First-principles data

When neutral interstitial Pt (Pt(i)) in BaPt4Pd8 in #12 (26-atom simulation cell) is calculated with GGA-PBEsol, the density of states within about 0.4 eV of the Fermi level is 1.122 states/eV per atom.
We ran HSE06 on neutral H at an interstitial site (H(i)) in Ca6AuAg in #139 (relative to the pure elements, supercell of 32 atoms) (remark: doubtful: it includes the strain energy of another functional's geometry) and found that its formation energy is -0.68 eV.
We ran r2SCAN+D3(BJ) on Sn at the Ti position (Sn(Ti)) (site 3 of 4) in Hf3Ti4CN6 in #160 (x_Sn = 25%) and found that its density of states within about 0.4 eV of the Fermi level is 0.285 states/eV per atom.
When a neutral Co vacancy (V(Co)) (site 7 of 7) in PdCo7Si2Ge2 in #6 (24-atom simulation cell) is calculated with GGA-PBEsol, the density of states within about 0.4 eV of the Fermi level is 0.966 states/eV per atom, the spin polarisation near the Fermi level is -15.17 %, the net spin moment of the cell is 4.022 μB and the largest spin moment on one atom is 0.850 μB.
We ran HSE06 on the (11-20) facet of ScMoO2 in #166 (thickness t = 6.0 Å) (remark: doubtful: it includes the strain energy of another functional's geometry) and found that its surface energy is 0.07 J/m².
When a neutral La vacancy (site 4 of 5) in La14InSn in P4/mmm (32-atom cell, from the pure elements) is calculated with TM (remark: doubtful: it includes the strain energy of another functional's geometry), the formation energy is 1.81 eV.
We ran LDA on the (110) facet of HfZrAuAg in #99 (thickness t = 12.2 Å) and found that its theoretical band gap is 0.00 eV.
We ran optB86b-vdW on Sb at the Mg position (Sb(Mg)) in beta-NaFeO2-type MgSiN2 (x_Sb = 6.25%) and found that its net spin moment of the cell is 0.998 μB and its largest spin moment on one atom is 0.271 μB.
We ran GGA-PBEsol on the (0001) facet of ZrTi2Ni9 in #166 (thickness t = 18.7 Å) and found that its density of states within about 0.2 eV of the Fermi level is 0.352 states/eV per atom.
We ran GGA-PBEsol on Te at the S position (Te(S)) (next to 2 Ag and 2 As) in Ag2AsS3 in #8 (1-in-15 replacement) and found that its density of states within about 0.4 eV of the Fermi level is 0.315 states/eV per atom.
We ran GGA-PBEsol on La2AuSi2 in C2/m and found that its formation energy is -0.82 eV per atom.
When W3Mo in P4/nmm is calculated with HSE06 (remark: doubtful: it includes the strain energy of another functional's geometry), the formation energy is 0.00 eV per atom.
When As at the Si position (As(Si)) (6-fold site) in Nb10Si7 in #162 (1-in-14 replacement) is calculated with r²SCAN, the density of states within about 0.4 eV of the Fermi level is 0.475 states/eV per atom.
Experimentally, undoped RuGe (B20 cubic, P213) has a band gap of 0.15 eV (ceramic, electrical resistivity). We ran HISS+SOC on Be at the Ru position (Be(Ru)) in FeSi-type RuGe (x_Be = 12.5%) and found that its theoretical widest gap near the Fermi level is 0.546 eV and its theoretical gap between filled and empty levels is 0.546 eV.
We ran r2SCAN+SOC on the (001) facet of Hf4TaN4 in #87 (thickness t = 4.5 Å) and found that its work function is 2.91 eV.
We ran MACE-MPA-0 (machine-learned potential) on O at the Se position (O(Se)) in α-GeSe (1-in-16 replacement) (remark: doubtful: it includes the strain energy of another functional's geometry) and found that its substitution energy is -1.29 eV.